GaBaLiP<sub>2</sub> in C2/m, no. 12, (110) facet, 7.6 Å slab
functional: r²SCAN
electron affinity χ: 2.8 eV

Pt<sub>5</sub>SrSb in P-1, no. 2, neutral vacancy on the Sr sublattice (18-fold site), 42-atom supercell
functional: LDA
DOS near E<sub>F</sub> (about ±0.4 eV): 0.645 states/eV per atom

Si<sub>4</sub>CGe<sub>3</sub> in I-42m, no. 121
functional: HSE06
calculated direct gap E<sub>g</sub>,dir: 0.815 eV

YHg3 in P63/mmc, (10-10) surface, 11.3 Å film
functional: r2SCAN+SOC
electron work function: 3.6 eV

ZnCd<sub>5</sub>Se<sub>6</sub> in P31m, no. 157, (10-10) facet, 12.8 Å slab
functional: HSE06
electron affinity χ: 4.1 eV

Zr<sub>2</sub>MgAs<sub>2</sub> in P4/mbm, no. 127, (100) facet, 14.6 Å slab
functional: HSE06
calculated energy gap: 0.0 eV

Ni<sub>4</sub>PrMg in F-43m, no. 216
functional: PBEsol
lattice parameter a: 6.921 angstrom

BiAg<sub>5</sub>Mg<sub>4</sub> in P4/mmm, no. 123, (110) facet, 9.5 Å slab
functional: r²SCAN
electron work function: 4.0 eV

RhBr3 in C2/m, sheet, 1 layer
functional: r²SCAN
calculated direct gap E<sub>g</sub>,dir: 1.852 eV

Fe<sub>4</sub>MnSc in F-43m, no. 216, Os at the Fe position, 1 of 16 replaced
functional: LDA
remark: doubtful: it includes the strain energy of another functional's geometry
energy of substitution: -0.9 eV

Ni<sub>9</sub>PdPt<sub>2</sub> in P4/mmm, no. 123, neutral vacancy on the Ni sublattice (site 3 of 4), 48-atom supercell
functional: r²SCAN
mean outward displacement of first-shell atoms from the defect site: -0.022 angstrom
maximum host-atom displacement: 0.037 angstrom

SnCa<sub>2</sub>Te<sub>3</sub> in P-3m1, no. 164
functional: PET-OMat-S (machine-learned potential)
remark: without LO-TO splitting
top zone-centre optical mode: 209 1/cm

WTa<sub>2</sub>, slab cut parallel to the (110) plane, roughly 9 Å in thickness, corresponding to a {611} face of the cubic parent
functional: WC
electron work function: 3.9 eV

Au<sub>2</sub>LaCa<sub>2</sub> in P4/mbm, no. 127, (100) facet, 11.8 Å slab
functional: HISS
remark: doubtful: it includes the strain energy of another functional's geometry
E<sub>surf</sub>: 0.8 J m-2

AlTa<sub>4</sub>Ge in I422, no. 97
functional: PET-OMAD-S (machine-learned potential)
compression modulus: 184 GPa

RuZrP in P31m, no. 157, neutral vacancy on the P sublattice (next to 6 Ru and 3 Zr), 27-atom supercell
functional: AM05
DOS near E<sub>F</sub> (about ±0.4 eV): 0.488 states/eV per atom

tetragonal AgCs<sub>2</sub>F<sub>4</sub>, (100) facet, 11.1 Å slab
functional: HSE06
electron work function: 5.4 eV

Sc2IrBiO8 in Cmmm, neutral Ir-on-Sc antisite, 24-atom cell
functional: PBEsol
remark: not the ground state
DOS near E<sub>F</sub> (about ±0.4 eV): 0.415 states/eV per atom
total spin magnetic moment of the cell: 0.000 μ_B
maximum local spin moment: 0.000 μ_B

AlGa<sub>4</sub>Co in I4/mcm, no. 140, Pb at the Al position, 1 of 4 replaced
functional: HISS
DOS near E<sub>F</sub> (about ±0.4 eV): 0.228 states/eV per atom

PtFeTiLi in F-43m, no. 216, (110) facet, 6.2 Å slab
functional: LDA
total magnetic moment per atom: 0.3 Bohr magnetons per atom

Al<sub>9</sub>Fe<sub>2</sub>Ba in P6/mmm, no. 191
functional: revTPSS
DOS near E<sub>F</sub> (about ±0.4 eV): 0.588 states/eV per atom

NiMg<sub>7</sub>O<sub>8</sub> in P4/mmm, no. 123, neutral vacancy on the O sublattice (site 3 of 4), 32-atom supercell
functional: HLE17
total spin magnetic moment of the cell: 4.003 μ_B
maximum local spin moment: 1.485 μ_B

Co<sub>2</sub>MnMo in P4/mmm, no. 123, neutral vacancy on the Mn sublattice, 32-atom supercell
functional: r²SCAN
remark: doubtful
DOS near E<sub>F</sub> (about ±0.4 eV): 0.910 states/eV per atom
spin polarisation near the Fermi level: -24.18 %
total spin magnetic moment of the cell: 12.68 μ_B
maximum local spin moment: 3.009 μ_B

Co<sub>4</sub>Zr<sub>3</sub>Hf in Pmmm, no. 47, neutral vacancy on the Hf sublattice, 32-atom supercell
functional: r²SCAN
DOS near E<sub>F</sub> (about ±0.4 eV): 0.901 states/eV per atom

HfWSiGe<sub>3</sub> in C2, no. 5
functional: r²SCAN
reflectance (589 nm): 52.79 %
optical constant n at 589 nm: 4.404
k (589 nm): 2.847
optical constant n at 193 nm: 1.929
k (193 nm): 3.167

Ta<sub>2</sub>CN in P-6m2, no. 187, neutral vacancy on the C sublattice, 36-atom host supercell, chemical potentials taken from the elemental phases
functional: r²SCAN
E<sub>form</sub>: 2.0 eV

GaPd<sub>5</sub>Pt<sub>6</sub> in Immm, no. 71, (001) facet, 5.8 Å slab
functional: PBEsol
DOS near E<sub>F</sub> (about ±0.2 eV): 1.357 states/eV per atom

BiZnSrSb in I4/mmm, no. 139
functional: PBEsol
second-order elastic constant C<sub>44</sub>: 21.80 GPa
Hill-averaged Poisson ratio: 0.252
polycrystalline longitudinal sound velocity: 3.149 km s⁻¹
polycrystalline shear wave velocity: 1.814 km s⁻¹
Debye temperature (elastic): 198.3 K

NiCo in Pnma, no. 62
functional: AM05
DOS near E<sub>F</sub> (about ±0.2 eV): 1.046 states/eV per atom
spin polarisation near the Fermi level: -71.40 %
maximum local spin moment: 1.690 μ_B
measured: NiCo (alloy, Fm-3m): ordered moment = 1.8 μB (for Co, neutron diffuse scattering)

CrAl2, (001) film, about 12 Å thick, with In for the outermost Al
functional: PBEsol
DOS near E<sub>F</sub> (about ±0.2 eV): 0.712 states/eV per atom
spin polarisation near the Fermi level: 12.34 %
maximum local spin moment: 2.754 μ_B

Zn<sub>2</sub>ZrSc in Fm-3m, no. 225, (110) facet, 4.7 Å slab
functional: OFR2
remark: doubtful
DOS near E<sub>F</sub> (about ±0.2 eV): 1.401 states/eV per atom

LuLiTe<sub>2</sub> in R-3m, no. 166, (11-20) facet, 6.3 Å slab
functional: PBEsol
valence band maximum below the vacuum level: 4.4 eV